First-principles data

Ru<sub>2</sub>CaSe<sub>5</sub> (No. 7) | DFT (r2SCAN) | volume: 20.6 Å3/atom
Al<sub>4</sub>GeC<sub>2</sub> (No. 12) | DFT (r2SCAN) | volume: 15.4 Å3/atom
ZrCu<sub>2</sub>O<sub>3</sub> (No. 2) | DFT (r2SCAN) | volume: 11.2 Å3/atom
Pd<sub>17</sub>CoGe<sub>3</sub>Si<sub>6</sub> (No. 38) | DFT (r2SCAN) | volume: 14.4 Å3/atom
Be<sub>2</sub>WC<sub>2</sub> (No. 194) | DFT (r2SCAN) | volume: 8.1 Å3/atom
AgBaSb (No. 194) | r²SCAN+rVV10 | volume: 31.1 Å3/atom; vs observed: volume = 30.99 Å³/atom (diffraction)
ZrRu2O5 (Pmn21) | DFT (r2SCAN) | volume: 11.5 Å3/atom
VMgO<sub>2</sub> (No. 166) | r²SCAN+U | volume: 9.7 Å3/atom
Mg4SnO5 (Cmcm) | r²SCAN+rVV10 | volume: 12.4 Å3/atom
BaBeB4O8 (P63mc) | DFT (r2SCAN) | volume: 9.5 Å3/atom
Mn<sub>3</sub>S<sub>4</sub>C<sub>2</sub>N<sub>2</sub> (No. 12) | r²SCAN+rVV10 | volume: 18.7 Å3/atom
MnLi<sub>3</sub>Ge<sub>4</sub>As<sub>2</sub> (No. 59) | DFT (r2SCAN) | volume: 20.0 Å3/atom
CuBiBaF<sub>7</sub> (No. 33) | DFT (r2SCAN) | volume: 14.3 Å3/atom
Ni<sub>3</sub>CoFe<sub>2</sub>B<sub>3</sub> (No. 69) | DFT (r2SCAN) | volume: 8.8 Å3/atom
Fe<sub>17</sub>Cs<sub>13</sub>O<sub>32</sub> (No. 82) | r²SCAN+U | volume: 18.0 Å3/atom
In<sub>6</sub>Nb<sub>3</sub>Si (No. 8) | DFT (r2SCAN) | volume: 22.4 Å3/atom